First-principles data

When the (100) surface of PtPdSn8 (space group C222) (6.5 Å film) is calculated with DFT (PBE), the work function φ is 4.05 eV.
When the (11$\bar{2}$0) facet of NbWC (space group P3m1) (film thickness 4.6 Å) is calculated with DFT-LDA, the work function φ is 3.59 eV.
When a sheet of 3R-TaS2 (space group R3m) (2 layers) is calculated with DFT-LDA, the work function φ is 6.19 eV. When TaS2 (P63/mmc) is measured, the work function is 5.6 eV.
We ran DFT (PBE) on a (10-10) film of Zr (about 11 Å thick, with Ta for the outermost Zr) and found that its work function φ is 4.05 eV.
When a neutral vacancy on the Te sublattice (next to 4 Te and 2 Y) in a sheet of LaYTe$_{6}$ (32-site supercell) is calculated with AM05, the work function φ is 5.07 eV.
We ran DFT (PBEsol) on the (11-20) surface of WC-type NbN (space group P-6m2) (10.3 Å film) and found that its work function φ is 4.14 eV. When NbN (phase not stated) is measured, the work function is 3.92 eV.
We ran DFT-LDA on the (010) facet of RuNiSi$_{2}$ (space group Pmn2$_{1}$) (film thickness 16.4 Å) and found that its work function φ is 4.75 eV.
We ran DFT-LDA on the (110) surface of LiIrGa2 (space group Fm-3m) (4.3 Å film) and found that its work function φ is 3.81 eV.